Computed values

crystal, symmetry, system, method, remark, result, experiment
TiMo₂Se₆, P3m1, (0001)-plane biaxial strain: -0.5%, r2SCAN+D3(BJ), -, unit-cell edge length a 3.342 Å; unit-cell parameter c 19.27 Å; theoretical density 6.359 g/cm³; mean nearest-neighbor separation 2.530 Å; min. Mo–1NN distance 2.531 Å; longest Mo bond length in the first coordination shell 2.534 Å, -
RbAgS, P6₃/mmc, -, GGA-PBEsol, -, atomic volume 26 A^3/atom, -
Zr₂TiAg₃Zn₃In₃, Cmm2, -, GGA-PBEsol, -, mean interatomic distance between zirconium and its 12 nearest neighbouring atoms 2.993 Å, -
RbY₂InS₄, P6̄m2, +2% biaxial (112̄0) strain at constant perpendicular cell length, r²SCAN, -, static dielectric constant ε0 21, -
rock-salt zirconium mononitride, Fm3̄m, -, AM05, -, calculated band gap 0.0 eV, "band gap = 0 eV (a metal, no gap)"
Ta₂Al, I4/mmm, -, rev-vdW-DF2, -, calculated band gap 0.0 eV, "Ta2Al (P42/mnm): band gap = 0 eV (metallic, no gap)"
MoAl, Fd3̄m, -, MS2, doubtful, mean magnitude of the group velocity on the Fermi surface 5.060 10⁵ m/s, -
Ru₄CoAl₅, P4/mmm, -, r2SCAN+rVV10, -, atomic volume 13 A^3/atom, -
Cd2Hg2ZnS5, I-4m2, -0.5% biaxial strain in the (001) plane, r²SCAN, -, atomic volume 24 A^3/atom, -
LaYOs₄, F4̄3m, -, WC, -, calculated band gap 0.0 eV, -
Pb₂SnS₂Se, P3m1, -, HSE, -, calculated minimum vertical band gap 0.454 eV; hole effective mass (harmonic mean over directions) 0.110 m0, -
YAsTe, P4/nmm, at 1.5 GPa, PET-OMat-S (machine-learned potential), -, atomic volume 25 A^3/atom, -